First-principles data

- PbBrCl [Pnma]: r²SCAN+rVV10 ΔEf -1.28 eV per atom
- haydeeite (Cl2Cu3H6MgO6): r²SCAN+rVV10 ΔEf -1.23 eV per atom
- tetragonal Ge4Ni3Pa2Zn [P-4m2, #115]: r2SCAN meta-GGA ΔEf -0.53 eV per atom
- cubic FeH6Mg2 [Fm-3m, #225]: r2SCAN meta-GGA ΔEf -0.32 eV per atom [measured: formation enthalpy = -232.2 kJ/mol]
- orthorhombic AuBaTe3Y [Cmcm, #63]: r²SCAN+rVV10 ΔEf -1.45 eV per atom
- tetragonal BaO5PdPr2 [P4/mbm, #127]: r2SCAN meta-GGA ΔEf -2.83 eV per atom
- orthorhombic SrBr2·H2O [Pnma, #62]: r2SCAN meta-GGA ΔEf -1.77 eV per atom [measured: formation enthalpy = -246.2 kcal/mol for SrBr2(H2O)1 (single crystal, 298 K)]
- tetragonal Be2N2Sr [I4/mcm, #140]: r2SCAN meta-GGA ΔEf -1.22 eV per atom
- tetragonal KNaNdO5Ta [P4/nmm, #129]: r2SCAN meta-GGA ΔEf -2.97 eV per atom
- rhabdophane-type O4PSm [P6422, #181]: r2SCAN meta-GGA ΔEf -3.24 eV per atom [measured: O4PSm (monazite, P21/c): formation enthalpy = -1966 kJ/mol (powder, 298.15 K, high temperature drop solution calorimetry)]
- ThSiO4 [I41/amd]: r2SCAN meta-GGA ΔEf -3.63 eV per atom [measured: formation enthalpy = -2144 kJ/mol (powder, 298 K, oxide melt solution calorimetry)]
- monoclinic FeO4Ta [P2/c, #13]: r²SCAN+U ΔEf -2.59 eV per atom
- rhombohedral PrTe2Tl [R-3m, #166]: r²SCAN+rVV10 ΔEf -1.25 eV per atom
- YbIn2 [P63/mmc]: r2SCAN meta-GGA ΔEf -0.58 eV per atom
- monoclinic Ba4LaO12Ru3 [C2/m, #12]: r2SCAN meta-GGA ΔEf -2.35 eV per atom
- monoclinic Se3Sn [P21/m, #11]: r²SCAN+rVV10 ΔEf -0.18 eV per atom